First-principles data

Crystal & Space group & Case & Functional & Remark & Result & measured \\
\hline
Sr$_{3}$Zr$_{2}$O$_{7}$ (Ruddlesden-Popper) & - & stress-free crystal, space group 36 (Cmc21), undistorted RP cell directions, a no longer than b & r2SCAN+rVV10 & - & a 4.108 Å; b-axis length 4.108 Å; lattice constant c 20.886 Å; V/Z 176.21 Å^3 & - \\
perovskite polymorph of SrSnO$_{3}$ & - & (001) film, -3% epitaxial strain, I4/mcm structure, pseudocubic cell with a ≤ b & r2SCAN+rVV10 & not checked against measurements & a 3.916 Å; b-axis length 3.916 Å; lattice constant c 4.170 Å; V/Z 63.96 Å^3; ⟨B–X–B⟩ angle (B = octahedral cation, X = bridging anion) 162.0 deg & - \\
BaCuAs & P63/mmc & - & r2SCAN & without dispersion, so weakly bound layers or chains may lie too far apart & a 4.336 Å; lattice constant c 9.251 Å & a = 4.372 Å (X-ray diffraction) \\
(Ca, Ge) co-doped layered hexagonal AlN with 12.5% Ca and 12.5% Ge on the cation sites, layers held flat & - & zero external stress, random alloy modelled by one Al$_{36}$Ca$_{6}$Ge$_{6}$N$_{48}$ SQS & r2SCAN & not checked against measurements & lattice constant a 3.379 Å; c 4.294 Å & - \\